Simulation summary

Within r2SCAN, Mn2Pd3Ni3 in Pmmm is found to have a net moment of 1.4 μB per atom.

ZrS in P4/nmm was studied in PBEsol, where its volume equals 17 Å³ per atom. Experiment gives it a volume of 19.88 Å³/atom (diffraction).

Within HSE03, Al2GaP2As in I4mm (biaxially strained by +1% in the (110) plane) is found to have a theoretical band gap of 0.0 eV.

Within r2SCAN, Sr2TeSe2 in I4/mmm (under 4 GPa) is found to have a volume of 28 Å³ per atom.

Within r2SCAN, BaSc2Se4O12 in P-1 is found to have a volume of 16 Å³ per atom.

Within SevenNet-l3i5 (machine-learned potential), MgCd2Sn2S5 in R-3m (remark: without LO-TO splitting) is found to have a top optical phonon of 263 cm⁻¹.

Pb4SnSeTe4 in I4/mmm was studied in WC, where its volume equals 33 Å³ per atom.

Within HSE06, TiS2 in C2/m is found to have a density of 2.841 g/cm³, a mean distance to the nearest neighbour of 2.303 Å, a lattice constant a of 14.64 Å, a lattice constant b of 4.746 Å, a lattice constant c of 7.860 Å and a β of the conventional cell of 106.5 °. Experimentally, TiS2 (P-3m1) has a density of 3.22 g/cm³ (293 K).

Cd6Se5Te in P-3m1 was studied in rMS-RPBEl, where its density of states within about 0.4 eV of the Fermi level equals 0.191 states/eV per atom.

Within LDA, K3VTe4 in I-43m is found to have a volume of 34 Å³ per atom.

Within r2SCAN, Pt3AgCu2Al2 in Pmmm is found to have a lattice constant a of 3.914 Å, a lattice constant b of 4.002 Å, a lattice constant c of 7.178 Å, a density of 12.91 g/cm³ and a mean distance to the nearest neighbour of 2.638 Å.

Ag3RuF7 in Cm was studied in HSE06, where its net moment equals 0.2 μB per atom.

C8H16N2O8S2 in P-1 was studied in rVV10 (remark: doubtful: the cell isn't fully relaxed), where its hole mass (harmonic mean over directions) equals 8.549 m_e.

Mg2Au3Ag4 in C2/m (under 10 GPa) was studied in MS-PBEl, where its density of states within about 0.2 eV of the Fermi level equals 0.223 states/eV per atom.

Within HSE06, V3Rh2Pt in P4/mmm is found to have a lowest optical phonon at the zone centre (negative if imaginary) of 77.48 cm⁻¹.

Sr4As2ClBr in P-1 (ordered, space group P-1) was studied in PBEsol (remark: doubtful: it relaxed to a cell whose proportions differ from the given one's by over 8%), where its mean electron mass equals 0.41 electron masses.